Simulation summary

As measured, unstrained C (hexagonal graphite, P63/mmc) has a highest zone-centre phonon of 1588 cm⁻¹ (infrared spectroscopy). According to GFN1-xTB (tight binding), hexagonal graphite (carbon) (+1.2% shear, axes [11-20] and [0001]) (remark: doubtful: the differences between the cells may be largely numerical noise or rounding; without LO-TO splitting) has a highest-frequency Γ mode without LO–TO splitting of 1511 cm⁻¹.

According to r²SCAN, rhombohedral ordered HgSe0.75Te0.25 (R3m, #160) ((11-20) biaxial strain, ε = +1.2%) (remark: without LO-TO splitting) has a highest-frequency Γ mode without LO–TO splitting of 168 cm⁻¹.

At the GGA-PBEsol level, monoclinic AgKO2 (C2/c, #15) (remark: without LO-TO splitting) shows a highest-frequency Γ mode without LO–TO splitting of 590 cm⁻¹.

At the r²SCAN level, monoclinic CGe3Si6 (Cm, #8) (remark: without LO-TO splitting) shows a highest-frequency Γ mode without LO–TO splitting of 636 cm⁻¹.

According to r²SCAN, tetragonal MoNi2Ru2 (I4mm, #107) (remark: without LO-TO splitting) has a highest-frequency Γ mode without LO–TO splitting of 249 cm⁻¹.

According to HSE, trigonal F6InNaSn (P312, #149) (remark: without LO-TO splitting) has a highest-frequency Γ mode without LO–TO splitting of 555 cm⁻¹.

At the r²SCAN level, Ta2PdAuAl2 (C2/m) (remark: without LO-TO splitting) shows a highest-frequency Γ mode without LO–TO splitting of 489 cm⁻¹.

At the MACE-MPA-0 (machine-learned potential) level, PdNi2AgCu2 (Cmmm) (remark: without LO-TO splitting) shows a highest-frequency Γ mode without LO–TO splitting of 257 cm⁻¹.

At the GGA-PBEsol level, cubic Ca6OSi2 (Fm-3m, #225) (remark: without LO-TO splitting) shows a highest-frequency Γ mode without LO–TO splitting of 360 cm⁻¹.

At the r²SCAN level, idealized high-cristobalite gallium orthophosphate (remark: without LO-TO splitting) shows a highest-frequency Γ mode without LO–TO splitting of 1190 cm⁻¹.

According to GGA-PBEsol, monoclinic La6SSb3Se2 (C2/m, #12) (+3% [010] uniaxial strain, lateral dimensions fixed) (remark: without LO-TO splitting) has a highest-frequency Γ mode without LO–TO splitting of 196 cm⁻¹.

Experimentally, unstrained CuAlS2 (I-42d) has a highest zone-centre phonon of 446 cm⁻¹ (single crystal, 300 K, Raman scattering). According to r²SCAN, hexagonal copper aluminum sulfide (P6_3/mmc, #194) (+1.2% strain applied along the [11-20] axis) (remark: without LO-TO splitting) has a highest-frequency Γ mode without LO–TO splitting of 499 cm⁻¹.

At the Stillinger-Weber (force field) level, HgZn3SeTe3 (Pmm2) (+3.38% shear strain between [100] and [010]) (remark: without LO-TO splitting) shows a highest-frequency Γ mode without LO–TO splitting of 305 cm⁻¹.

According to r2SCAN+D3(BJ), Sn2HfS2Se4 (P3m1) (remark: without LO-TO splitting) has a highest-frequency Γ mode without LO–TO splitting of 326 cm⁻¹.

According to optPBE-vdW, InSbS4 (P2/m) (-1.5% uniaxial strain along [010], other dimensions held) (remark: without LO-TO splitting) has a highest-frequency Γ mode without LO–TO splitting of 328 cm⁻¹.

According to r²SCAN, Fe2CoPtNi2 (P4mm) (remark: without LO-TO splitting) has a highest-frequency Γ mode without LO–TO splitting of 287 cm⁻¹.

According to PET-OMat-S (machine-learned potential), tetragonal Ga6N8SnZn (P-42m, #111) (remark: without LO-TO splitting) has a highest-frequency Γ mode without LO–TO splitting of 680 cm⁻¹.

According to r²SCAN, trigonal CaF6W (P312, #149) (remark: doubtful: differences from other cells or methods may come from unequal k-meshes, smearings or other settings; without LO-TO splitting) has a highest-frequency Γ mode without LO–TO splitting of 632 cm⁻¹.

According to EAM (force field), FeNi3Al4 (P4/mmm) (remark: without LO-TO splitting) has a highest-frequency Γ mode without LO–TO splitting of 282 cm⁻¹.

At the PET-MAD-S 1.6 (machine-learned potential) level, rhombohedral BaBi2Na4 (R-3m, #166) (remark: without LO-TO splitting) shows a highest-frequency Γ mode without LO–TO splitting of 189 cm⁻¹.

According to GGA-PBEsol, trigonal C2Lu3 (P-3m1, #164) (remark: without LO-TO splitting) has a highest-frequency Γ mode without LO–TO splitting of 540 cm⁻¹.

According to GGA-PBEsol, CdY3C (Pm-3m) (remark: without LO-TO splitting) has a highest-frequency Γ mode without LO–TO splitting of 248 cm⁻¹.

According to GGA-PBEsol, Co5In (P-62m) (remark: without LO-TO splitting) has a highest-frequency Γ mode without LO–TO splitting of 271 cm⁻¹.

According to HISS, triclinic BrCl5Cs3Lu (P1, #1) (remark: without LO-TO splitting) has a highest-frequency Γ mode without LO–TO splitting of 266 cm⁻¹.